Task: estimate the phonons at Γ and the response to a field (r2SCAN) result for tetragonal LaVO4 (space group I41/amd).
Answer: static permittivity, as AMSET was given it 12.0 and polar phonon's effective energy 53 meV

Q: What does HSE06+D3 give for Bi3B5O12 (space group Pnma)?
A: The volume is 11.5 Å³ per atom.
Measurements on it find a volume of 11.72 Å³/atom (diffraction).

Q: What does DFT-r2SCAN give for the (100) face of V8N (space group P42/mnm, No. 136)?
A: The work function is 4.76 eV.

Task: estimate the DFT-HSE06 result for AgCd2InS4 (space group Cm, No. 8).
Answer: lattice thermal conductivity in its best direction at 300 K by the Boltzmann equation in HSE06 2.66 W/(m K)

Task: estimate the DFT-r2SCAN result for the (130) face of Cs2MgS2 (space group Ibam, No. 72).
Answer: surface energy 0.21 J/m²

Q: What does DD-r2SCANH with spin-orbit coupling give for AgZn2BO4 (space group I-42m)?
A: The excess of the least direct gap over the band gap by DD-r2SCANH is 0.99 eV.

Task: estimate the DFT-r2SCAN result for BiZn2VO6 (space group Pnma).
Answer: electronic permittivity by r2SCAN 4.46

Task: estimate the r2SCAN+rVV10 result for the (213) face of chalcopyrite ZnGeSb2 (remark: may be polar).
Answer: surface energy 0.77 J/m²

Q: What does DFT-r2SCAN give for SrRh2Ga2 (space group Fddd, No. 70)?
A: The magnetic moment is 0.00 μB per atom.

Task: estimate the r2SCAN+U result for normal spinel MgIn2O4.
Answer: calculated band gap 2.60 eV

Q: What does r2SCAN+rVV10 give for the (310) surface of InSn2Br5 (space group I4/mcm)?
A: The surface energy is 0.25 J/m².

Task: estimate the DFT-r2SCAN result for SrCu2Ga (space group R-3m, No. 166).
Answer: root-mean-square Fermi velocity 7.50 10⁵ m/s, plasma frequency along a 6.87 eV, plasma frequency along b 6.87 eV and plasma frequency along c 2.39 eV

Q: What does Boltzmann equation in r2SCAN, with Pb's mass set to 23 give for Na4PbO4 (space group P-1, No. 2) (temperature: 300, mass of: Pb, mass: 23.0)?
A: The share of the lattice thermal conductivity that is tunnelling between modes at 300 K by the Boltzmann equation in r2SCAN, with one element's mass changed is 18.30 %, the share of the heat-carrying phonons' scattering that is by four-phonon collisions at 300 K by the Boltzmann equation in r2SCAN, with one element's mass changed is 12.5 %, the free path beyond which half of the heat is carried at 300 K by the Boltzmann equation in r2SCAN, with one element's mass changed is 14.8 nm, the lattice thermal conductivity along a at 300 K by the Boltzmann equation in r2SCAN, with one element's mass changed is 3.01 W/(m K), the lattice thermal conductivity along b at 300 K by the Boltzmann equation in r2SCAN, with one element's mass changed is 3.19 W/(m K) and the lattice thermal conductivity along c at 300 K by the Boltzmann equation in r2SCAN, with one element's mass changed is 3.01 W/(m K).

Q: What does ensemble Monte Carlo (on r2SCAN's valleys corrected by HSE06) give for Rb2PdP2 (space group Cmcm) (remark: with couplings borrowed from higher states)?
A: The electron mobility along the field by Monte Carlo is 11 cm²/(V s), the mean energy of electrons at 100 kV/cm is 0.043 eV, the mean velocity of electrons over their first 50 nm at 100 kV/cm is 0.11 10⁷ cm/s and the drift velocity of electrons at 100 kV/cm is 0.11 10⁷ cm/s.

Q: What does DFT-r2SCAN give for Sc2WO6 (space group P42/mnm, No. 136)?
A: The formation energy is -3.20 eV per atom.

Q: What does an optimally tuned hybrid (PBE-based) give for Ag2TeS3 (space group Cc, No. 9)?
A: The tuned share of exact exchange at short range is 23.6 % and the spread of the Wannier function that it's tuned on is 2.32 Å².

Task: estimate the r2SCAN+rVV10 result for the (11-22) face of Y10In3Bi3 (space group P-62m, No. 189).
Answer: surface energy 1.15 J/m²

Task: estimate the DFT-r2SCAN result for Zr4Pd2O (space group Fd-3m, No. 227).
Answer: ratio of the second-greatest to the greatest of the three principal plasma energies 1, share of sunlight that a flat surface absorbs 47 %, transmittance of daylight through a film 10 nm thick 33 %, plasmonic quality −ε1/ε2 at 633 nm 0.00, reflectance at 633 nm 50 % and contrast of the reflectance between polarisations at 633 nm 0 points

Q: What does DFT-r2SCAN give for La4ZrN5 (space group C2/m, No. 12)?
A: The calculated band gap is 0.00 eV.

Task: estimate the DFT-r2SCAN result for GdAsTe (space group Pnma, No. 62).
Answer: formation energy -1.35 eV per atom

Task: estimate the Boltzmann equation in r2SCAN+U result for MgV2O4 (space group I41/a, No. 88) (remark: without scattering by spins).
Answer: ratio of the best direction's lattice thermal conductivity to the worst's at 300 K by the Boltzmann equation in r2SCAN+U 1.04, lattice thermal conductivity in its worst direction at 300 K by the Boltzmann equation in r2SCAN+U 34.83 W/(m K) and mean lattice thermal conductivity in r2SCAN+U at 300 K 35.31 W/(m K)

Task: estimate the DFT-r2SCAN result for Y2Zn3 (space group Immm).
Answer: bulk modulus 70 GPa

Task: estimate the Boltzmann equation in r2SCAN result for Li2HfWO6 (space group R3).
Answer: share of the lattice thermal conductivity that is tunnelling between modes at 300 K by the Boltzmann equation in r2SCAN 8.41 %, ratio of the best direction's lattice thermal conductivity to the worst's at 300 K by the Boltzmann equation in r2SCAN 1.28, lattice thermal conductivity in its worst direction at 300 K by the Boltzmann equation in r2SCAN 4.53 W/(m K), mean width of the phonons, as a share of their frequency, at 300 K by the Boltzmann equation in r2SCAN 2.99 %, mean lattice thermal conductivity at 300 K by the Boltzmann equation in r2SCAN 4.95 W/(m K) and mean lattice thermal conductivity in r2SCAN at 300 K in grains of 20 nm 2.61 W/(m K)

Q: What does DFT-r2SCAN give for Na3CuO2 (space group Ibam, No. 72)?
A: The magnetic moment is 0.00 μB per atom.

Task: estimate the r2SCAN+U result for Li2BaMnV2O8 (space group P-3, No. 147).
Answer: density 4.15 g/cm³ and energy above competing phases -2 meV/atom

Task: estimate the DFT-r2SCAN result for HfNbInC (space group P-3m1, No. 164).
Answer: density 9.92 g/cm³, energy above competing phases 13 meV/atom, cohesive energy 6.37 eV/atom and states at Fermi level 0.26 per eV per atom

Task: estimate the DFT-r2SCAN result for CsHoZnTe3 (space group Cmcm, No. 63).
Answer: lattice thermal conductivity along a at 300 K by the Boltzmann equation in r2SCAN 1.50 W/(m K), lattice thermal conductivity along b at 300 K by the Boltzmann equation in r2SCAN 0.35 W/(m K), lattice thermal conductivity along c at 300 K by the Boltzmann equation in r2SCAN 0.85 W/(m K), free path beyond which half of the heat is carried at 300 K by the Boltzmann equation in r2SCAN 12.2 nm, mean lattice thermal conductivity with one isotope of each element at 300 K by the Boltzmann equation in r2SCAN 0.91 W/(m K) and share of the heat-carrying phonons' scattering that is by four-phonon collisions at 300 K by the Boltzmann equation in r2SCAN 14.3 %

Q: What does DFT-r2SCAN give for LaSF (space group P4/nmm)?
A: The density is 5.50 g/cm³, the energy above competing phases is -42 meV/atom and the cohesive energy is 6.05 eV/atom.
In the lab, LaSF (P4/nmm) shows a density of 5.581 g/cm³ (tetragonal PbFCl type, X-ray density).

Task: estimate the Boltzmann equation in r2SCAN+U, with Ba's mass set to 65.4 result for BaFeF4 (space group Cmc21, No. 36) (temperature: 300, grain: 20, mass of: Ba, mass: 65.4).
Answer: mean width of the phonons, as a share of their frequency, at 300 K by the Boltzmann equation in r2SCAN+U, with one element's mass changed 9.73 %

Task: estimate the DFT-r2SCAN result for TaNb2VTe8 (space group P-3m1, No. 164).
Answer: density 7.02 g/cm³, energy above competing phases 49 meV/atom, cohesive energy 4.10 eV/atom and states at Fermi level 0.54 per eV per atom

Task: estimate the AMSET without the carriers' screening of phonons (r2SCAN's bands fitted to HSE06's, with spin-orbit coupling) result for GaAlAsP (space group R3m, No. 160).
Answer: mobility of holes at 600 K by AMSET 66 cm²/(V s), peak power factor with holes at 600 K by AMSET 30.5 μW/(cm K²), Seebeck coefficient with 10¹⁹ holes per cm³ at 600 K by AMSET 390 μV/K, peak figure of merit with holes at 600 K for an assumed lattice 0.89, mobility of holes at 600 K by AMSET along the second-best axis 80 cm²/(V s) and rate at which polar phonons scatter holes in the pure crystal at 600 K 40.9 per ps

Q: What does DFT-r2SCAN give for YCu4In (space group F-43m, No. 216)?
A: The volume is 15.4 Å³ per atom.